At the optPBE-vdW level, a neutral zirconium vacancy (next to 2 C and 1 O) in Zr4CO [Pnc2] (24 atoms/cell) shows a N(E) within ~0.4 eV of EF of 0.750 states/eV per atom.

According to r2SCAN+D3(BJ), bromine at the sulfur position (site 2 of 8) in MoVSn2S8 [P3m1] (site fraction 1/32) has a ΔE_sub of -0.36 eV.

According to DFT (PBEsol), Ca2Ag6Zn(0001) surface [P-3m1] (d_slab = 12.1 Å) has a surface energy γ of 0.80 J m⁻².

According to hybrid DFT (HSE06), Ga substituting for B in Sr2Pt6BSb [R-3m] (1 in 4) (remark: doubtful) has a ΔE_sub of 1.37 eV.

In the lab, GaS (3-layer polytype, R-3m) shows a band gap of 2.55 eV (film, room-temperature photoluminescence). At the rVV10 level, Fe substituting for Ga in GaS [R-3m] (1 in 14) (remark: doubtful) shows a theoretical largest spacing between adjacent energy levels near the Fermi level of 0.256 eV.

At the DFT (r2SCAN) level, ZrCoPt2(100) surface [I4/mmm] (d_slab = 7.8 Å) shows a workfunction of 4.30 eV.

According to DFT (r2SCAN), CuSnSb(110) surface [F-43m] (d_slab = 4.6 Å) has an average nearest-neighbor distance of 2.608 Å, a z_max − z_min of the slab's atomic positions of 2.668 Å and a shortest interatomic distance of 2.581 Å.

At the r2SCAN+rVV10+SOC level, bromine at the selenium position (site 2 of 3) in a sheet of Hf2PtSe3Te3 (site fraction 1/9) (remark: doubtful: it includes the strain energy of another functional's geometry) shows a ΔE_sub of -0.62 eV.

At the rev-vdW-DF2 level, a sheet of AgSeO3 [P-1] (1 layer) shows a theoretical band gap of 0.61 eV.

According to DFT (PBEsol), a neutral H interstitial in Pd5CuAl6 [P2/m] (24-atom cell) has a N(E) within ~0.4 eV of EF of 0.253 states/eV per atom.

According to DFT (PBEsol), Na2CdGeO4 [I-4] has a formation enthalpy of -1.62 eV atom⁻¹.

According to DFT (PBEsol), RhCu6Ag2 [Imm2] has a N(E) within ~0.4 eV of EF of 0.472 states/eV per atom, a VRH shear modulus G of 50.61 GPa, a VRH Young's modulus of 137.7 GPa, a Γ-point frequency of the computational cell's topmost phonon branch of 232.4 1/cm, a ΔH_mix relative to RhCu8 (I4/mmm) and RhAg8 (I4/mmm) of 64.16 meV atom⁻¹ and a Poisson's ratio (Voigt–Reuss–Hill average) of 0.360.

According to DFT (LDA), the (11-20) surface of AlB2-type CrB2 [P6/mmm] (7.4 Å film) has a net magnetization of 0.14 Bohr magnetons per atom.

At the DFT (r2SCAN) level, sulfur at the phosphorus position in PdWP2 [P6_3/mmc] (site fraction 1/16) shows an a of 3.406 Å, a c lattice constant of 12.09 Å, an average of the 6 shortest interatomic distances from the doping site of 2.614 Å and a volume change per atom of 0.383 %.

At the r2SCAN+SOC level, Ca2Rh [I4/mcm] shows a cell volume per atom of 25.7 Å^3/atom.

According to rMS-RPBEl, Zr2NbIn(110) surface [P4/mmm] (d_slab = 5.0 Å) has a N(E) within ~0.2 eV of EF of 1.222 states/eV per atom.